At the PET-OMAD-S (machine-learned potential) level, rock-salt PbTe (1.5 GPa) shows a volume per atom of 32.4 Å^3/atom. Experimentally, PbTe (Fm-3m) at ambient pressure has a volume of 33.61 Å³/atom (298 K, diffraction).

At the PW91 level, alpha-CsPbBr3 (-1.6% axial strain in the [111] direction) shows a volume per atom of 43.0 Å^3/atom. Measurements on unstrained CsPbBr3 (Pm-3m) find a volume of 40.45 Å³/atom (diffraction).

At the DFT (LDA) level, AuSbAsCl (space group P3m1) (at 4 GPa) shows a volume per atom of 20.6 Å^3/atom.

At the MACE-MPA-0+D3(BJ) (machine-learned potential) level, trigonal ordered MoS0.5SeTe0.5 (space group P3m1) (-2.25% axial strain in the [0001] direction) shows a volume per atom of 20.2 Å^3/atom.

According to DFT (LDA), orthorhombic BaCuF4 (space group Cmc2_1) (-3% axial strain in the [001] direction) (remark: doubtful: this method may have relaxed the cell to another structure than the given one) has a volume per atom of 13.0 Å^3/atom. In experiments on unstrained BaCuF4 (Cmc21), the volume is 14.46 Å³/atom (diffraction).

At the DFT (r2SCAN) level, PtGe (space group I-4m2) shows a volume per atom of 17.0 Å^3/atom. Experiment gives PtGe (Pnma) a volume of 16.14 Å³/atom (diffraction).

At the PET-OMAD-S (machine-learned potential) level, orthorhombic V2NbTa2C5 (space group Imm2) shows a volume per atom of 10.1 Å^3/atom.

According to DFT (LDA), hexagonal PbSnSb2 (space group P-6m2) has a volume per atom of 34.9 Å^3/atom.

According to DFT (PBEsol), trigonal ordered Mg0.25Cd0.25Zn0.5S (space group P3m1) (P3m1 ordering, 40% unlike pairs) has a volume per atom of 21.4 Å^3/atom.

According to SevenNet-l3i5 (machine-learned potential), Si3Ge3N8 (space group Cc) has a volume per atom of 11.6 Å^3/atom.

At the DFT (PBEsol) level, cubic AlCu (space group Pm-3m) shows a volume per atom of 13.0 Å^3/atom. In the lab, AlCu (C2/m) shows a volume of 14.03 Å³/atom (diffraction).

According to MACE-MPA-0 (machine-learned potential), orthorhombic ordered In0.6Al0.4Sb (space group Imm2) has a volume per atom of 33.4 Å^3/atom.

At the DFT (r2SCAN) level, rhombohedral Li2CaMn3O8 (space group R-3m) shows a volume per atom of 11.3 Å^3/atom.

At the DFT (r2SCAN) level, orthorhombic InGaAl4As6 (space group C222) ((001) biaxial strain, ε = -1.2%) shows a volume per atom of 23.4 Å^3/atom.

At the MACE-MPA-0 (machine-learned potential) level, AgGaSeTe (space group Fmmm) shows a volume per atom of 25.1 Å^3/atom.

At the SevenNet-l3i5 (machine-learned potential) level, orthorhombic ordered Hf1.5Zr0.5N (space group Imma) shows a volume per atom of 15.8 Å^3/atom.